Simulation summary

[MACE-MPA-0 (machine-learned potential)] La2MgY (P4mm, no. 99): volume = 32.6 Å3/atom
[DFT (LDA)] FSY (P-6m2, no. 187): volume = 15.8 Å3/atom [expt.: FSY (P63/mmc): volume = 19.88 Å³/atom (diffraction)]
[DFT-HSE06] CSi3 (P-6m2, no. 187), +1.5% (0001) biaxial strain: volume = 15.1 Å3/atom
[HISS] CoPt2Cu (Pmmm): volume = 13.9 Å3/atom
[DFT-PBEsol] AlNi (R-3m, no. 166): volume = 12.2 Å3/atom [expt.: AlNi (Pm-3m): volume = 11.96 Å³/atom (diffraction)]
[PET-OMAD-S+D3(BJ) (machine-learned potential)] Mg2O4Sn (Pbam, no. 55): volume = 10.9 Å3/atom
[DFT-PBEsol] AgCu2FrSe2 (C2/m, no. 12), +2% (010) biaxial strain: volume = 31.6 Å3/atom
[DFT-HSE06] AlPO4 (P21), -2.4% biaxial strain in the (001) plane: volume = 15.4 Å3/atom [expt.: unstrained AlPO4 (P3121): volume = 12.86 Å³/atom (diffraction)]
[DFT-PBEsol] Pb4SSe2Te (Cm, no. 8), uniaxial strain ∥ [001]: +2%: volume = 29.1 Å3/atom
[Stillinger-Weber (force field)] CdHg2S3TeZn (Cm, no. 8): volume = 25.6 Å3/atom
[WC] Au2InSb (R-3m, no. 166): volume = 22.4 Å3/atom
[rev-vdW-DF2] CSi (P-6m2, no. 187), uniaxial strain ∥ [0001]: -1%: volume = 13.7 Å3/atom [expt.: unstrained CSi (R3m): volume = 10.36 Å³/atom (diffraction)]